Calculated properties

DFT (LDA) run on CGe2Si2Sn (No. 44) finished: volume = 19 A^3/atom
DFT (r2SCAN) run on HfN2V (No. 187) finished: volume = 10 A^3/atom
DFT (PBEsol) run on H2Li2O5Se (No. 4) finished: volume = 11 A^3/atom [measured: volume = 11.30 Å³/atom (293 K, diffraction)]
DFT (PBE) run on InO3Sc (No. 164) finished: volume = 12 A^3/atom
DFT (PBE) run on rock-salt HfN finished: volume = 12 A^3/atom [measured: volume = 11.53 Å³/atom (diffraction)]
DFT (LDA) run on chalcopyrite P2SnZn finished: volume = 22 A^3/atom
DFT (PBE) run on GaInP2 (No. 156) finished: volume = 24 A^3/atom
PBE+D3(BJ) run on ZrSSe (P-3m1) finished: volume = 23 A^3/atom